Task: estimate the r2SCAN+rVV10 result for the neutral Si_i defect in Zn2SnSiAs4 (I-42m) (32-atom cell) (remark: doubtful).
Answer: net μ_spin per cell 0.222 μB and maximum local spin moment 0.026 μB

Q: What does r2SCAN+D3(BJ)-ATM give for Sr substituting for Sc in YScO3 (Pnma) (1 in 8)?
A: The net μ_spin per cell is 1 μB and the maximum local spin moment is 0.583 μB.

Q: What does PBEsol give for Ta4Co5IrAl6 (Fmm2)?
A: The formation energy per atom is -0.24 eV per atom.

Q: What does SevenNet-0 (machine-learned potential) give for Ba2PdCuP2 (P-6m2)?
A: The shear modulus (VRH average) is 19.42 GPa, the aggregate Young's modulus Y (VRH) is 52.56 GPa, the stiffness matrix element C11 is 97.42 GPa, the stiffness matrix element C12 is 54.41 GPa, the stiffness matrix element C13 is 42.32 GPa and the stiffness matrix element C33 is 74.28 GPa.

Q: What does PBEsol give for the (010) surface of MnAl2 (Fddd) (3.9 Å film)?
A: The DOS near EF (about ±0.2 eV) is 0.979 states/eV per atom, the electron spin polarization in an energy window around EF is -51.26 % and the maximum local spin moment is 2.589 μB.

Q: What does r2SCAN give for the neutral v_Hg defect (site 3 of 3) in Cd3Hg3SeTe5 (Pmm2) (24-atom cell, from the pure elements)?
A: The defect formation energy is 2.12 eV.

Task: estimate the HSE06 result for Nb3GaC2 (P6_3/mmc).
Answer: DOS near EF (about ±0.4 eV) 0.207 states/eV per atom

Q: What does r2SCAN give for the (100) surface of Zr2PtGe2 (P4/mbm) (9.8 Å film)?
A: The work function is 3.54 eV.

Task: estimate the r2SCAN result for the neutral v_O defect (site 3 of 3) in wattersite (CrHg5O6) (24-atom cell).
Answer: average displacement of first-nearest-neighbor atoms away from the defect site -0.342 Å and maximum change in position of a host atom 0.539 Å

Task: estimate the r2SCAN+D3(BJ) result for PtBr2I2 (P-1).
Answer: calculated maximum gap around the Fermi energy 1.126 eV and calculated highest occupied to lowest unoccupied eigenvalue gap 1.126 eV

Task: estimate the r2SCAN result for the Lu_Y defect (next to 3 P and 3 Te) in Y8P3Te4Se (R-3m) (1 in 16).
Answer: cell length a 8.266 Å, c 21.11 Å, average of the 6 shortest interatomic distances from the doping site 2.938 Å and change in average atomic volume -0.449 %

Experimentally, Sr2CrO4 (Pna21) has a volume of 14.80 Å³/atom (diffraction).
Task: estimate the PET-OMat-S (machine-learned potential) result for alpha-Sr2CrO4 (I4/mmm).
Answer: cell volume per atom 13.5 Å³/atom

Task: estimate the rVV10 result for the (100) surface of SrMgZn2F8 (Cmmm) (10.1 Å film) (remark: doubtful: it includes the strain energy of another functional's geometry).
Answer: surface energy per unit area 0.73 J/m2

Task: estimate the r2SCAN result for a sheet of Pt2SSe3.
Answer: cell length a 3.661 Å, unit-cell parameter b 12.68 Å and out-of-plane distance between the outermost atoms 2.800 Å

Task: estimate the PBEsol result for a (001) film of VRh (about 13 Å thick (on the ordered crystal's own axes), with Pd for the outermost Rh).
Answer: DOS near EF (about ±0.2 eV) 0.971 states/eV per atom

Task: estimate the DD-r2SCANH result for the W_In defect in orthorhombic InS (1 in 16).
Answer: net μ_spin per cell 3 μB and maximum local spin moment 1.954 μB